Simulation summary

| formula | space group | system | expt. | method | remark | result |
|---|---|---|---|---|---|---|
| zinc-blende GaBi | F-43m | (110) surface, 6.8 Å film | - | DFT-PBE | - | surface energy 0.33 J/m² |
| TiVSi4 | Amm2 | (010) surface, 7.0 Å film | - | MACE-MPA-0 (machine-learned potential) | - | surface energy 1.94 J/m² |
| orthorhombic TiCu2(001) slab | Cmcm, No. 63 | 10.9 Å film | - | DFT-PBEsol | - | calculated band gap 0.00 eV |
| trigonal ordered Mg0.25Cd0.25Zn0.5O(11-20) slab | P3m1, No. 156 | 6.7 Å film | - | DFT-PBE | - | surface energy 0.81 J/m² |
| tetragonal niobium(IV) oxide | I41/a, No. 88 | neutral O vacancy (site 2 of 2), 24-atom cell, Nb-rich | - | r2SCAN+rVV10 | doubtful: it includes the strain energy of another functional's geometry | formation energy 2.17 eV |
| tetragonal ordered InSb0.5As0.5 | P-4m2, No. 115 | neutral Sb antisite on the As site, 32-atom cell | - | RPBE | - | calculated gap between filled and empty levels 0.000 eV |
| InGaNSb | R3m | (11-20) surface, 5.8 Å film | - | PW91 | doubtful | density of states within about 0.2 eV of the Fermi level 0.144 states/eV per atom |
| tungsten monocarbide | - | (11-20)-oriented film, about 9 Å thick, with As for the outermost C | - | DFT (r2SCAN) | - | density of states within about 0.2 eV of the Fermi level 0.435 states/eV per atom |
| MoGeSi | I4mm | (110) surface, 11.5 Å film | - | DFT-PBEsol | - | mean distance to the nearest neighbour 2.564 Å; distance between the film's outermost nuclei 9.378 Å; shortest distance between two atoms 2.494 Å |
| tetragonal Hf3C2N(001) slab | I4/mmm, No. 139 | 6.9 Å film | - | WC | - | density of states within about 0.2 eV of the Fermi level 0.211 states/eV per atom |
| monoclinic ordered YTa0.5Nb0.5O4 | C2, No. 5 | Zr incorporated on the Y sublattice (site 2 of 2), 1 in 4 | - | DFT (r2SCAN) | - | substitution energy 1.88 eV |
| trigonal In2GaAs2Sb | P3m1, No. 156 | Sn incorporated on the In sublattice (next to 4 As), 12.5% Sn | - | DFT (r2SCAN) | - | lattice constant a 4.357 Å; lattice constant c 10.64 Å; mean distance from the doped site to its 4 nearest neighbours 2.676 Å; change in volume per atom 1.291 % |
| monoclinic ordered GaAs0.5P0.5(010) slab | Cm, No. 8 | 17.6 Å film | - | rSCAN | - | electron affinity 3.88 eV |
| monoclinic ZrSnS2Se2 | Pm, No. 6 | neutral S antisite on the Se site (next to 2 Sn and 1 Zr), 24-atom cell | - | PBE+D3(BJ) | - | mean outward shift of the defect site's first shell of neighbours -0.040 Å; largest shift of a host atom 0.074 Å |
| hexagonal boron monoarsenide | P63/mmc, No. 194 | 2D slab, 1 layer | - | hybrid DFT (HSE06) | - | electron affinity 4.02 eV |
| Mg2Br3I | P3m1 | S substituting for I, 25% S | - | LDA (VWN) | doubtful: the moment doesn't fit the electron count, so bands are partly filled on this k-mesh | net spin moment of the cell 0.544 μB; largest spin moment on one atom 0.161 μB |
| trigonal ordered Mg0.5Zn0.5S0.5Se0.5 | P3m1, No. 156 | - | - | MACE-MPA-0 (machine-learned potential) | - | volume 23.5 Å³ per atom |
| GeSSe | P3m1 | sheet, 3 layers | - | PBE+D3(BJ) | - | cleavage energy 0.39 J/m² |
| trigonal CoCu2(11-20) slab | P-3m1, No. 164 | 6.2 Å film | - | MACE-MPA-0 (machine-learned potential) | - | surface energy 1.81 J/m² |
| monoclinic ordered LiGa0.5Al0.5O2(010) slab | C2/m, No. 12 | 7.2 Å film | - | DFT (LDA) | - | ionization potential 6.14 eV |
| Fe3Al | Fm-3m | Zn substituting for Al, 1 in 8 | - | DFT-PBE | - | density of states within about 0.4 eV of the Fermi level 0.974 states/eV per atom; spin polarisation near the Fermi level -25.62 %; net spin moment of the cell 46.08 μB; largest spin moment on one atom 2.268 μB |
| Zr3Ru3VSi2 | P-62m | - | - | DFT-PBE | - | density 7.735 g/cm³; mean distance to the nearest neighbour 2.606 Å; lattice constant a 6.621 Å; lattice constant c 3.867 Å; mean distance from Si to its 9 nearest neighbours 2.684 Å; mean distance from V to its 9 nearest neighbours 2.645 Å |
| fluorite-type Al2Cu(110) slab | Fm-3m, No. 225 | 8.2 Å film | - | DFT-PBE | - | mean distance to the nearest neighbour 2.517 Å; distance between the film's outermost nuclei 6.255 Å; shortest distance between two atoms 2.509 Å |
| orthorhombic GeCu2O4 | Fddd, No. 70 | In incorporated on the Ge sublattice, 1 in 4 | - | PBE+D3 | - | density of states within about 0.4 eV of the Fermi level 0.490 states/eV per atom |
| monoclinic GaAlS3 | Cm, No. 8 | - | - | DFT-PBEsol | - | lattice constant a 15.35 Å; lattice constant b 3.618 Å; lattice constant c 6.989 Å; density 3.382 g/cm³; mean distance to the nearest neighbour 2.303 Å; β of the conventional cell 102.6 ° |
| triclinic ordered Mg0.5Cd0.25Zn0.25O | P1, No. 1 | neutral Zn vacancy (site 1 of 2), 32-atom cell | - | DFT-PBE | - | net spin moment of the cell 1.999 μB; largest spin moment on one atom 0.419 μB |
| rhombohedral Ga2CO | R3m, No. 160 | - | - | DFT (r2SCAN) | - | formation energy -0.58 eV per atom |
| rock-salt stannous telluride(001) slab | - | 12.8 Å film | bulk SnTe (Fm-3m): band gap = 0.2 eV | DFT-PBE | - | calculated band gap 0.48 eV |
| cubic zirconium | Fm-3m, No. 225 | neutral interstitial O, 27-atom cell, from the pure elements | - | DFT-PBE | doubtful: it includes the strain energy of another functional's geometry | formation energy -5.41 eV |
| monoclinic Ni2Cu3Al5(010) slab | Cm, No. 8 | 4.0 Å film | - | DFT (r2SCAN) | - | surface energy 1.64 J/m² |
| tetragonal LaGeSn(100) slab | I-4m2, No. 119 | 8.7 Å film | - | DFT-PBE | - | mean distance to the nearest neighbour 2.845 Å; distance between the film's outermost nuclei 7.277 Å; shortest distance between two atoms 2.626 Å |
| GaBP2 | P3m1 | (11-20) surface, 7.0 Å film | - | DFT-PBE | - | ionization potential 5.16 eV |